DFT results

BaMg3Al2Nb2O12 in I4mm / r²SCAN / density ρ: 4.133 g/cc / ⟨dNN⟩: 1.928 Å / unit-cell parameter a: 5.308 Å / c-axis lattice parameter: 18.32 Å / average nearest-neighbor distance at the 12-coordinate Mg site: 2.703 Å
CdIn2SnSb4 in Cm / GGA-PBEsol / density ρ: 5.701 g/cc / ⟨dNN⟩: 2.802 Å / unit-cell parameter a: 15.25 Å / unit cell dimension b: 4.608 Å / c-axis lattice parameter: 7.974 Å / angle β between the conventional lattice vectors a and c: 99.86 °
TaReS2Se2 in P-6m2, no. 187 / PBE+D3(BJ) / density ρ: 8.740 g/cc / ⟨dNN⟩: 2.491 Å / unit-cell parameter a: 3.297 Å / c-axis lattice parameter: 11.89 Å / average nearest-neighbor distance at the 6-coordinate Re site: 2.517 Å
Ba2Fe2OS2F2 in I4/mmm, no. 139 / GGA-PBEsol / density ρ: 5.361 g/cc / ⟨dNN⟩: 2.402 Å / unit-cell parameter a: 4.045 Å / c-axis lattice parameter: 19.10 Å / average nearest-neighbor distance at the 4-coordinate Ba site: 2.601 Å; vs experimental value: a = 4.124, c = 19.088 Å
antiperovskite Ti3AlN, +1.5% uniaxial strain along [110] / GGA-PBE / density ρ: 4.346 g/cc / ⟨dNN⟩: 2.230 Å / shortest Al–neighbor distance in the first coordination shell: 2.906 Å / maximum distance from Al to its first-shell neighbors: 2.963 Å / mean lateral strain ε_lat: -0.597 %
face-centered cubic Er, +0.8% uniaxial strain along [001] / GGA-PBEsol / density ρ: 9.146 g/cc / ⟨dNN⟩: 3.489 Å / shortest Er–neighbor distance in the first coordination shell: 3.489 Å / maximum distance from Er to its first-shell neighbors: 3.509 Å / mean lateral strain ε_lat: -0.303 %; vs experimental value: unstrained Er (hexagonal, P63/mmc): density 9.06 g/cm³ (298 K)
α-PbO2-type SnO2 / GGA-PBEsol / density ρ: 6.990 g/cc / ⟨dNN⟩: 2.041 Å / unit-cell parameter a: 4.743 Å / unit cell dimension b: 5.752 Å / c-axis lattice parameter: 5.249 Å / average nearest-neighbor distance at the 6-coordinate Sn site: 2.075 Å; vs experimental value: a = 4.714, b = 5.727, c = 5.214 Å (powder, X-ray diffraction, on the paper's own axes); SnO2 (cassiterite, P42/mnm): density 7.02 g/cm³ (specific gravity)
fcc Ir in Fm-3m / r²SCAN / density ρ: 22.33 g/cc / unit-cell parameter a: 3.852 Å; vs experimental value: density 22.5 g/cm³ (given as specific gravity), a = 3.839 Å (fcc, synthetic)
rock-salt SnS in Fm-3m / r²SCAN / density ρ: 5.106 g/cc / ⟨dNN⟩: 2.905 Å / unit-cell parameter a: 5.810 Å / average nearest-neighbor distance at the 6-coordinate Sn site: 2.905 Å; vs experimental value: a = 5.8 Å (diffraction); SnS (Pnma): density 5.08 g/cm³ (288 to 298 K)
AlPt3 in Pm-3m / GGA-PBEsol / density ρ: 17.49 g/cc / ⟨dNN⟩: 2.739 Å / unit-cell parameter a: 3.874 Å / average nearest-neighbor distance at the 12-coordinate Al site: 2.739 Å; vs experimental value: a = 3.876 Å (Cu3Au type); AlPt3 (phase not stated): density 17.453 g/cm³ (X-ray)
Cr2PSi in P-6m2, no. 187 / GGA-PBE / density ρ: 5.478 g/cc / ⟨dNN⟩: 2.324 Å / unit-cell parameter a: 2.988 Å / c-axis lattice parameter: 6.392 Å / average nearest-neighbor distance at the 6-coordinate Si site: 2.409 Å
NbHfS4 in P-3m1 / r2SCAN+D3(BJ) / density ρ: 5.338 g/cc / ⟨dNN⟩: 2.503 Å / unit-cell parameter a: 3.501 Å / c-axis lattice parameter: 11.71 Å / average nearest-neighbor distance at the 6-coordinate Hf site: 2.509 Å
Pb2ZrSnO6 in I4mm / GGA-PBE / density ρ: 8.211 g/cc / ⟨dNN⟩: 2.163 Å / unit-cell parameter a: 5.888 Å / c-axis lattice parameter: 8.403 Å / average nearest-neighbor distance at the 5-coordinate Sn site: 2.072 Å
GaAs in P6_3/mmc, no. 194 / rev-vdW-DF2 / density ρ: 4.430 g/cc / ⟨dNN⟩: 2.365 Å / unit-cell parameter a: 4.097 Å / average nearest-neighbor distance at the 3-coordinate Ga site: 2.365 Å; vs experimental value: GaAs (phase not stated): density 5.34 g/cm³ (single crystal, 4 K)
NbReS2Se2 in P3m1, no. 156 / r2SCAN+rVV10 / density ρ: 6.945 g/cc / ⟨dNN⟩: 2.471 Å / unit-cell parameter a: 3.359 Å / c-axis lattice parameter: 12.26 Å / average nearest-neighbor distance at the 6-coordinate Nb site: 2.526 Å
Sn2SSeTe2 in Cm, no. 8 / rVV10 / density ρ: 5.322 g/cc / ⟨dNN⟩: 2.698 Å / unit-cell parameter a: 25.61 Å / unit cell dimension b: 4.408 Å / c-axis lattice parameter: 6.910 Å / angle β between the conventional lattice vectors a and c: 105.1 °